Simulation summary

formula & symmetry & system & theory & remark & result & measured \\
\hline
AlSc$_2$Y$_3$N$_6$ & #156 & (0001)-plane biaxial strain: -1% & GGA-PBE & - & a 3.268 Å; unit-cell parameter c 16.12 Å; ρ$_{calc}$ 5.210 g/cm³; nearest-neighbor distance averaged over all atoms 2.293 Å; shortest Y–neighbor distance in the first coordination shell 2.375 Å; longest Y–X distance (X = first-shell neighbor) 2.388 Å & - \\
Al$_3$NiW & #107 & - & GGA-PBE & - & volume 14.2 Å³ per atom & - \\
LuAuSn & F-43m & - & WC & - & volume 23.6 Å³ per atom & volume 23.58 Å³/atom (diffraction) \\
HgMgBr$_4$ & #115 & - & PBE+D3 & without LO-TO splitting & top zone-centre optical mode 340 cm-1 & - \\
LiSb$_2$NbO$_6$ & #99 & - & PBE+D3(BJ) & - & conduction-band effective mass 0.61 m_0 & - \\
Ga$_3$Co$_8$Fe$_4$Si & #166 & - & GGA-PBE & - & formation energy from the elements -0.27 eV atom⁻¹ & - \\
Ga$_2$TeSe & #160 & +0.75% axial strain in the [1-100] direction & PBE+D3(BJ) & - & E$_{strain}$ 0.334 meV/atom; uniaxial stress (+ tensile, − compressive) 0.524 GPa & - \\
Y2AlBN4 & Cm & - & r2SCAN+rVV10 & - & calculated minimum direct band gap 2.500 eV & - \\
SrHfO3 & Pnma & - & MACE-MPA-0+D3(BJ) (machine-learned potential) & - & volume 13.7 Å³ per atom & - \\
ZnGeO3 & C2/c & - & rigid-ion Morse (force field) & - & volume 13.3 Å³ per atom & - \\
Sn$_2$Ti$_2$S$_5$Se$_3$ & #6 & - & r2SCAN+D3(BJ) & - & volume 22.5 Å³ per atom & - \\
L12 InPt3 & Pm-3m & - & MACE-MPA-0 (machine-learned potential) & - & volume 16.7 Å³ per atom & volume 15.86 Å³/atom (diffraction) \\
CdPbF$_4$ & #123 & - & PW91 & - & calculated band gap 2.95 eV & - \\
Na2Cd3Te4 & P-43m & - & optB88-vdW & - & calculated band gap 0.76 eV & - \\
rhombohedral molybdenum disulfide & - & - & HSE06@PBE & - & calculated band gap 1.26 eV & - \\
ScFeO3 & R3m & - & MACE-MPA-0 (machine-learned potential) & - & volume 12.9 Å³ per atom & - \\
CuMg$_4$S$_5$ & #139 & - & GGA-PBE & - & mean density of states in a window of roughly ±0.2 eV centred on E$_F$ 0.323 states/eV per atom & - \\
NiCoMn$_2$ & #123 & +1.2% shear deformation between [100] and [001] & MEAM (force field) & doubtful: it relaxed to a cell whose proportions differ from the given one's by over 8% & E$_{strain}$ 0.462 meV/atom; stress in shear 1.070 GPa & - \\
germanium-I & - & - & MACE-MPA-0 (machine-learned potential) & - & volume 23.4 Å³ per atom & volume 22.64 Å³/atom (298 K, diffraction) \\
SnMgSTe & #123 & under 1.5 GPa & LDA & - & calculated band gap 0.00 eV & - \\
Cs2LiAlI6 & P4/mmm & - & HSE06 & - & calculated minimum direct band gap 1.259 eV & - \\
Mn$_2$NCl & #156 & - & GGA-PBEsol & doubtful & formation energy from the elements -0.41 eV atom⁻¹ & - \\
NaKH$_2$O$_2$ & #6 & - & PBE+D3 & without LO-TO splitting & top zone-centre optical mode 3610 cm-1 & - \\
sodium hydrosulfide (NaHS) & #11 & - & PBEsol+D3 & - & formation energy from the elements -0.85 eV atom⁻¹ & NaHS (R-3m): formation enthalpy -56.76 kcal/mol \\